DFT results

Calculations on Ba3Si4H2 (R-3m, no. 166) with r2SCAN+rVV10 yield a net moment of 0.0 μB per atom.

Calculations on a (111)-oriented rock-salt InSe surface with DFT-PBE yield a work function of 3.8 eV. Measurements on InSe (R3m) find a work function of 4.5 eV ((001) face, XPS secondary-electron cutoff).